Computed values

* wurtzite InN, +1.5% (0001) biaxial strain: PBE+D3(BJ) volume 16.5 Å³/atom; vs experiment: unstrained InN (P63mc): volume = 15.39 Å³/atom (diffraction)
* HgGeF6 (P4/mmm, tetragonal): PBE+D3(BJ) density of states within about 0.2 eV of the Fermi level 0.108 states/eV per atom